First-principles data

crystal & symmetry & case & method & remark & ionization potential [eV] & measured \\
\hline
ZnO & - & film with its surfaces parallel to the (10-10) planes, about 11 Å thick, with Cd for the outermost Zn & DFT-PBE & - & 5.00 & - \\
InGa2ScN4 & P3m1 & (11-20) surface, 8.4 Å film & DFT-PBEsol & - & 4.94 & - \\
IrAgTe4 & P21/c & (010) face, 6.6 Å film & DFT-PBEsol & - & 4.69 & - \\
Zn2NCl & Pna21 & (100) face, 9.1 Å film & PBE+D3 & - & 5.68 & - \\
Sr2TiSnO6 & I4/m & (100) face, 5.6 Å film & DFT-PBEsol & - & 5.12 & - \\
Cd2Zn2Se3Te & Cm & (010) face, 6.3 Å film & PBE+D3 & - & 5.59 & - \\
In5As2Sb3 & I-4m2 & (100) face, 9.2 Å film & DFT-PBE & - & 4.62 & - \\
Bi3SbSeTe5 & Cm & (010) face, 4.3 Å film & PBE+D3 & - & 4.97 & - \\
IrSbS & Pmn21 & (100) surface, 7.7 Å film & DFT-HSE06 & doubtful: the step to a band edge, which was taken from another method's bands, may not hold here & 5.20 & - \\
Cs3Rb3Cl3IBr2 & Cmm2 & (100) face, 8.7 Å film & DFT-HSE06 & - & 5.72 & - \\
rutile GeO2 & P42/mnm & (101) face, 12.1 Å film & DFT-r2SCAN & - & 7.64 & - \\
orthorhombic BaCl2 & Pnma & (001) surface, 4.7 Å film & HSE06@PBE & - & 8.76 & - \\
CuPt-ordered AlGaAs2 & - & (11-20) face, 8.1 Å film & WC & - & 5.14 & - \\
CrBr3 & - & two-dimensional (2D) nanosheet & DFT-r2SCAN & - & 6.86 & - \\
Ga3Al2AsSb4 & Cm & (010) face, 8.6 Å film & DFT-PBEsol & - & 4.78 & - \\
wurtzite CdSe & P63mc & (11-20) face, 6.4 Å film & PBE0@PBE & - & 6.79 & CdSe (wurtzite, P63mc): ionisation energy = 6.62 eV (photothreshold) \\
rhombohedral Bi2Se3 & - & two-dimensional (2D) nanosheet, 3 layers & PBE+D3(BJ) & - & 5.49 & - \\
GaAl4Sb5 & Imm2 & (100) face, 8.7 Å film & LAK & - & 4.99 & - \\
Si & - & (001) face, 13.7 Å film, hydrogen-capped & DFT-PBE & - & 4.94 & - \\
alpha-Sn & - & (001) face, 8.2 Å film, hydrogen-capped & DFT (LDA) & - & 5.04 & - \\
WSSe & - & sheet & DFT-PBE & doubtful & 5.76 & - \\
SnSi2Ge3 & Cm & (010) face, 6.1 Å film, hydrogen-capped & DFT-PBE & - & 4.41 & - \\
TaNbO5 & Pmn21 & (100) face, 7.6 Å film & DFT-PBEsol & - & 6.25 & - \\
WS2 & - & neutral missing W atom in a sheet, 36-atom cell & DFT-PBEsol & - & 5.57 & - \\
2H-SnS2 & - & two-dimensional (2D) nanosheet, 1 layer & PBE+D3(BJ) & - & 6.76 & SnS2 (P-3m1): ionisation energy = 6.44 eV (single crystal, 300 K, slight surface contamination, possible band bending, XPS) \\
rock-salt AgCl & Fm-3m & (110) surface, 3.8 Å film & PW91 & - & 6.10 & AgCl (Fm-3m): ionisation energy = 6 eV (photoemission threshold) \\
zinc blende ZnS & F-43m & (110) face, 9.6 Å film & RPBE & - & 6.03 & ionisation energy = 7.5 eV ((110) face, photoemission) \\
CsCNO & Pnma & (100) surface, 11.7 Å film & HSE06@PBE & - & 6.79 & - \\
PbHgSeTe & P63mc & two-dimensional (2D) nanosheet, 2 layers & HSEsol & doubtful: the step to a band edge, which was taken from another method's bands, may not hold here & 5.89 & - \\
HfSSe & P3m1 & sheet, 4 layers & HSE06@PBE & doubtful & 6.10 & - \\
InSe & R3m & two-dimensional (2D) nanosheet, 2 layers & r²SCAN+rVV10 & - & 5.93 & - \\
GeSi2 & P-3m1 & (11-20) face, 5.8 Å film, hydrogen-capped & HSE06@PBE & - & 5.16 & - \\